According to GLLB-SC, rhombohedral Li₈HfO₆ (space group #148) (+3% (0001) biaxial strain) has a calculated minimum vertical band gap of 8.778 eV. At the r2SCAN meta-GGA level, tetragonal calcium zirconium trioxide (space group #99) (at the lattice parameters of PbZrO₃) shows an average electron effective mass of 0.67 mₑ. When unstrained GaP (F-43m) is measured, the volume is 20.24 Å³/atom (diffraction). According to PET-OMat-S (machine-learned potential), cubic gallium monophosphide (under uniaxial strain of -1% in the [110] direction) has an atomic volume of 21 Å³ per atom. At the DFT (PBE) level, hexagonal InScO₃ (space group #194) shows a calculated minimum vertical band gap of 2.444 eV. According to PBE+U, trigonal Ag₂NiO₂F (space group #164) has an atomic volume of 12 Å³ per atom. At the GW (G0W0@PBE) level, zinc blende SiGe ((001) biaxial strain, ε_∥ = +1.6%, ε_⊥ = 0) shows a calculated minimum vertical band gap of 2.150 eV. At the DFT (PBEsol) level, cubic Ag₃Zn (space group #221) (at the lattice parameters of Pt₃Zn) shows an average distance from each atom to its closest neighbor of 2.740 Å and an avg. NN distance at the Ag site (12 neighbors) of 2.740 Å. According to DFT (PBE), orthorhombic TiTaSiGe (space group #47) (+1% (001) biaxial strain) has a lattice parameter along the a axis of 3.648 Å, a b of 4.711 Å, a c-axis length of 7.504 Å, a ρ of 8.488 g/cm^3, an average distance from each atom to its closest neighbor of 2.602 Å and a smallest first-neighbour distance of titanium of 2.585 Å. At the DFT (PBE) level, monoclinic Sc₄Ir₇Co (space group #12) (remark: doubtful: it includes the strain energy of another functional's geometry) shows a ΔE_f of -0.7 eV atom⁻¹. According to DFT (PBEsol), orthorhombic TiCoNi₂Al₂ (space group #38) has an atomic volume of 12 Å³ per atom. According to PBE+U, PtMn3O7 (space group P21/m) has an atomic volume of 11 Å³ per atom. At the EAM (force field) level, tetragonal NiCu₂Al₃ (space group #123) (remark: doubtful: it relaxed to a cell whose proportions differ from the given one's by over 8%) shows an atomic volume of 14 Å³ per atom.